When Al1 As1 B1 Sb1 (space group R3m, rhombohedral) is calculated with HSE03, the computed band-gap energy is 1.17 eV. We ran PBEsol on the Al1 Nb1(11-20) surface (space group P-6m2, hexagonal) (10.3 Å film) (remark: doubtful: it includes the strain energy of another functional's geometry) and found that its specific surface energy is 1.98 J/m^2. When a 2D form of S1 Sn1 Te1 (space group P3m1, trigonal) (5 layers) is calculated with r2SCAN+D3(BJ), the density of states within about 0.2 eV of the Fermi energy is 0.233 states/eV per atom. We ran PBEsol on P substituting for Ge (10-fold site) in MgAu2TiGe2 (space group R3m) (1 in 8) and found that its substitutional energy is 0.67 eV. When cesium substituting for barium in barium hexaboride (BaB6) (space group Pm-3m, cubic) (1 in 4) is calculated with PBE+D3(BJ) (remark: doubtful: it includes the strain energy of another functional's geometry), the substitutional energy is 3.98 eV. When silicon substituting for nitrogen (next to 6 Sc) in Al1 N4 Sc3 (space group Pm-3m, cubic) (1 in 16) is calculated with AM05, the computed maximum bandgap in the neighbourhood of the Fermi energy is 0.572 eV and the computed HOMO-LUMO gap is 0.000 eV. We ran HSE06@PBE on the (010) surface of CdHg2Zn2Te5 (space group Cm) (4.4 Å film) and found that its ionization potential is 5.55 eV. In experiments on TiSi (Pnma), the band gap is 0 eV (metallic, no gap). When FeB-type titanium monosilicide (space group Pnma, orthorhombic) is calculated with vdW-DF-C09, the computed band-gap energy is 0.00 eV. When GaAs0.6P0.4 (alloy, F-43m) is measured, the band gap is 1.91 eV (300 K). When Ga5P2As3 (space group I-4m2) is calculated with WC, the computed maximum bandgap in the neighbourhood of the Fermi energy is 0.844 eV and the computed HOMO-LUMO gap is 0.844 eV. In the lab, LuF3 (Pnma) shows a density of 8.3 g/cm³. We ran PBE on LuF3 (space group P-3m1) and found that its lattice parameter a is 3.926 Å, its unit-cell parameter c is 4.315 Å, its ρ is 6.689 g cm⁻³, its mean distance to the closest neighbouring atom is 2.235 Å and its minimum interatomic distance is 2.157 Å. When a neutral vacancy on the zirconium sublattice in Hf1 O4 Zr1 (space group P-4m2, tetragonal) (24-atom cell) is calculated with PBEsol, the net magnetic moment of the simulation cell (spin only) is 4 Bohr magnetons and the largest single-site spin moment (m_max) is 0.615 Bohr magnetons. When Cd1 Ge2 O6 Zn1 (space group R3, rhombohedral) is calculated with MACE-MPA-0 (machine-learned potential), the B_0 is 75 GPa.